C30H34 (P-1): calculated and measured properties

Volume: calculated: r2SCAN+rVV10 8.45 Å³/atom | lab: 9.24 Å³/atom (296 K, diffraction); 9.25 Å³/atom (293 K, diffraction)